First-principles data

In experiments on Ag2BiO3 (Pnn2), the optical gap is 1.25 eV (roughly, at an unstated temperature, by spectroscopic ellipsometry, on a polycrystal). According to HSE03, Ag2BiO3 [Pc] (+3.38% shear strain between [100] and [010]) has a computed band gap of 1.45 eV. In experiments on HgI (I4/mmm), the band gap is 2.37 eV (at 300 K, by optical absorption, on a single crystal). According to BLYP+D3(BJ), moschelite (HgI) [I4/mmm] (+1.5% uniaxial strain along [100]) has a computed band gap of 0.29 eV.